MgGdPtGe₂ (I4̄m2, No. 119) by PET-OMat-S (machine-learned potential) (remark: without LO-TO splitting) -> highest optical phonon frequency at Γ 297 1/cm
Sc₂TaC₂ (C2/c, No. 15) by r²SCAN+SOC -> N(E) within ~0.2 eV of E_F 0.356 states/eV per atom
TaGe (I41md), on the lattice of TaP by LDA -> computed band gap E_g 0.0 eV
Al₆P₂AsSb₃ (P3m1, No. 156), under biaxial strain of -3% in the (112̄0) plane by r2SCAN -> mean atomic volume 24 A^3/atom
tetradymite (Bi₂Te₂S) (R3̄m, No. 166) by r²SCAN+D3(BJ) -> mean atomic volume 32 A^3/atom; vs observed: volume = 32.29 Å³/atom (diffraction)
CsYHgBr6 (P312), at 2 GPa by r2SCAN -> cell length a 7.291 Å, unit cell dimension c 6.986 Å, crystallographic density D_x 4.657 g/cc, average distance from each atom to its closest neighbor 2.857 Å, shortest Y–X distance (X in the first shell) 2.782 Å, longest Y–X distance (X = first-shell neighbor) 2.782 Å
CoWMo₆ (C2/m, No. 12) by EAM (force field) (remark: not the ground state) -> mean atomic volume 15 A^3/atom
La₂YO₃ (P3̄m1, No. 164) by r2SCAN (remark: without LO-TO splitting) -> highest optical phonon frequency at Γ 381 1/cm
SrMg2SbBi (P3m1) by GLLB-SC -> directionally averaged hole effective mass (harmonic mean) 0.221 mₑ
Ti2Rh2AsP (P-4m2), on the lattice of Zr2Rh2AsP by DD-RSH-CAM -> computed band gap E_g 1.4 eV
Ga₂AsSb (Pmm2, No. 25), same cell size and shape as Al₂AsSb by LDA -> computed band gap E_g 0.0 eV; vs observed: unstrained GaAs0.5Sb0.5 (alloy, F-43m): band gap = 0.81 eV
SnGeSi₆ (Pm, No. 6), shear strain of +1.5% between the [100] and [001] directions by PBEsol (remark: without LO-TO splitting) -> highest optical phonon frequency at Γ 491 1/cm